{"compound": "Hf3Sn2S5Se5", "space_group": "P3m1, #156", "system": "neutral antisite sulfur on the tin sublattice (site 2 of 2), 45-atom supercell, elemental reference states", "method": "rVV10", "formation energy [eV]": 2.03}
{"compound": "ErTiGe", "space_group": "P4/nmm, #129", "method": "MACE-MPA-0 (machine-learned potential)", "mean atomic volume [Å3/atom]": 20.3, "experiment": "volume 20.07 Å³/atom (diffraction)"}